crystal  space group  expt.  theory  formation energy per atom [eV/atom]
CdAlSbS  R3m, no. 160  -  DFT (r2SCAN)  -0.6
beta-brass (CuZn)  -  formation enthalpy = -23 kJ/mol  DFT (r2SCAN)  -0.1
kesterite Cu2ZnSnSe4  -  formation enthalpy = -392 kJ/mol (calorimetry of direct synthesis from the elements)  DFT (r2SCAN)  -0.5
CuSbS3  R-3, no. 148  -  hybrid DFT (HSE06)  -0.2
β-MoTe2  -  formation enthalpy = -84 kJ/mol (powder, 298.15 K, quoted from O'Hare and Hope)  r2SCAN+rVV10  -0.3
lanthanum manganese gold antimonide La18Mn8AuSb36  C2, no. 5  -  DFT (r2SCAN)  -0.9
paralstonite BaCa(CO3)2  -  -  r2SCAN+rVV10  -2.5
holmium iridium silicide Ho2Ir2Si  Immm, no. 71  -  DFT (r2SCAN)  -1.1
LiHfON  P4/mmm, no. 123  -  r2SCAN+rVV10  -2.4
BeB2C2  Pmmn  -  r2SCAN+rVV10  -0.2
LaZrRh intermetallic  P4/nmm, no. 129  -  r2SCAN+rVV10  -0.6
indium chromium oxide InCrO3  R3c, no. 161  -  r2SCAN+rVV10  -2.2